DFT results

With rSCAN, we obtain for O3-NaScO2 (space group R-3m) (+1.5% biaxial strain in the (0001) plane) a calculated band gap E_g of 4.56 eV.
With HSE06@PBE, we obtain for monoclinic ordered W0.5Mo0.5S1.5Se0.5 (space group Cm) (-1.5% biaxial strain in the (100) plane) a calculated minimum direct band gap of 1.772 eV.
With r²SCAN+SOC, we obtain for trigonal ordered Ga0.625In0.375N (space group P3m1) a harmonic average of the effective mass of holes over crystal directions of 0.456 m₀.
With r²SCAN, we obtain for MgZnCl4 (space group Cmmm) a calculated minimum direct band gap of 3.984 eV.
With GGA-PBE, we obtain for rhombohedral PbSnSe2 (space group R-3m) a V/N of 28.8 Å3/atom.
With PET-OMat-S (machine-learned potential), we obtain for trigonal ordered In0.25Al0.75N (space group P3m1) (at 2 GPa) a V/N of 11.8 Å3/atom.
With PET-OMat-S (machine-learned potential), we obtain for hexagonal rhenium diboride (space group P63/mmc) (at 2 GPa) a V/N of 9.1 Å3/atom. In the lab, ReB2 (P63/mmc) at ambient pressure shows a volume of 9.08 Å³/atom (diffraction).
With r²SCAN+D3(BJ), we obtain for WZrS3Se (space group P3m1) (on the lattice of WMoS3Se) (remark: doubtful) an electronic density of states near the Fermi level (within about 0.2 eV) of 0.164 states/eV per atom.